CdCl₂ [R-3m, rhombohedral] was studied in HSE06 hybrid DFT (remark: the highest of several in any direction), where its longitudinal optical phonon frequency at the Γ point equals 230 cm^-1.
Within r²SCANh, Mn₂BaAs₂ [I4/mmm, tetragonal] (remark: in its own antiferromagnetic order) is found to have a magnetization M of 0.00 Bohr magnetons per atom.
When Ti5Si3 (P63/mcm) is measured, the volume is 15.57 Å³/atom (diffraction). hexagonal Ti₅Si₃ was studied in HSE06+D3, where its V/N equals 14.4 A^3/atom.
tetragonal MoSrO₄ was studied in B3LYP, where its calculated minimum vertical gap between the valence and conduction bands equals 5.62 eV.
Within r²SCANh, VTl₃S₄ [I-43m, cubic] is found to have a ΔE_f of -0.75 eV atom⁻¹.
Experiment gives Ir2EuSi2 (I4/mmm) a Debye temperature of 270 K (single crystal, calorimetric, low-temperature specific heat). Ir₂EuSi₂ [I4/mmm, tetragonal] was studied in r²SCAN+D3, where its compressional wave velocity v_p equals 5.08 km s⁻¹, its transverse elastic wave velocity equals 3.08 km s⁻¹ and its θ_D equals 394 K.
In experiments on Ga5Y3O12 (Ia-3d), the band gap is 6.6 eV (garnet, 298 K). Within r²SCAN0, Ga₅Y₃O₁₂ [Ia-3d, cubic] (using the r²SCAN-relaxed structure) is found to have a calculated energy band gap of 6.50 eV.
defect chalcopyrite Ga₂ZnS₄ was studied in r2SCAN meta-GGA, where its ΔE_f equals -0.89 eV atom⁻¹.
Experimentally, NiPS3 (C2/m) has an ordered moment of 1.05 μB (monoclinic layered honeycomb, for Ni, quoted from earlier experiment). Within optB88-vdW, NiPS₃ [C2/m, monoclinic] is found to have a spin moment per Ni atom of 1.14 μ_B.
Within HSE06+D3, HfSrO₃ [Pnma, orthorhombic] is found to have a V/N of 13.3 A^3/atom.
Experimentally, PbVO5SeF (orthorhombic) has a band gap of 2.69 eV. PbVO₅SeF [Pbca, orthorhombic] was studied in HSE06 hybrid DFT, where its calculated energy band gap equals 4.29 eV.
In experiments on SnCsCl3 (Pm-3m), a = 5.589 Å (powder XRD). Within HSE06 hybrid DFT, cubic SnCsCl₃ [Pm-3m, cubic] is found to have an a-axis length of 5.603 Å.
Within PBEsol+U, rock-salt SmTe [Fm-3m] (4f electrons in the valence) is found to have a ΔE_f of -1.72 eV atom⁻¹.
Experimentally, NiS (P63/mmc) has a band gap of 0.15 eV (hexagonal NiAs-type, low-temperature phase, single crystal, optical reflectivity). Within OFR2, alpha-NiS [P63/mmc] is found to have a calculated energy band gap of 0.00 eV.
Within BLYP, CuSiO₃·H₂O dioptase is found to have an elastic stiffness c33 of 150 GPa, an elastic stiffness c44 of 38.2 GPa and an elastic stiffness c66 of 36.7 GPa.
BaN₆ [P2₁/m, monoclinic] was studied in revPBE+D3 (remark: of the electrons alone, at long wavelengths), where its n equals 1.72 and its birefringence magnitude equals 0.325.